First-principles data

With HSE06, we obtain for PbSiP2 (space group R3m) a computed band gap of 0.69 eV.

With PBE+D3(BJ), we obtain for 2H-WSe2 (space group P63/mmc) (+4.5% biaxial strain in the (0001) plane) (remark: doubtful) a mean electronic relative permittivity of 13.76 and a long-wavelength refractive index (mean over directions) of 3.709. Experiment gives unstrained WSe2 (P63/mmc) a refractive index of 4.5 (at 589 nm, only one index listed).

Calculations on Fe3CoPd3Ni5 (space group Pmm2) with PBE yield a net moment of 1.26 μB per atom.

With PBE0, we obtain for MgVAsO₆ (space group Cm, No. 8) a computed smallest direct gap of 4.652 eV.

Calculations on ZnB₂I₈ (space group P3̄m1, No. 164) with SevenNet-l3i5+D3(BJ) (machine-learned potential) yield an energy of formation of -0.31 eV per atom.

With GFN1-xTB (tight binding), we obtain for B₂NP (space group P3m1, No. 156) (+3% [0001] uniaxial strain, lateral dimensions fixed) a computed band gap of 0.95 eV.

Calculations on SnSi₃C₄ (space group Amm2, No. 38) (+0.8% strain applied along the [100] axis) with HSE06@PBE yield a computed band gap of 1.77 eV.

With PBEsol, we obtain for MoAg (space group Cmmm) (-2.4% biaxial strain in the (100) plane, other dimensions held) a density of states within about 0.2 eV of the Fermi level of 0.617 states/eV per atom, a mean Fermi velocity of 6.278 10⁵ m/s, an energy relative to the unstrained cell of 24.26 meV/atom and a mean in-plane stress, positive in tension of -10.61 GPa.

Calculations on In4P3As (space group Cm) (+0.5% biaxial strain in the (010) plane) with HSE06@PBE yield a computed smallest direct gap of 0.942 eV.

With vdW-DF, we obtain for ZrOS (space group P3m1) a volume of 18.9 Å³ per atom. As measured, ZrOS (P213) has a volume of 15.40 Å³/atom (diffraction).

With PET-OMAD-S (machine-learned potential), we obtain for SnWTe₄ (space group P2/m, No. 10) a bulk modulus of 39 GPa.

Calculations on Nb₄Ni₃P₈ (space group P4̄m2, No. 115) with BLYP yield a density of states within about 0.4 eV of the Fermi level of 0.422 states/eV per atom.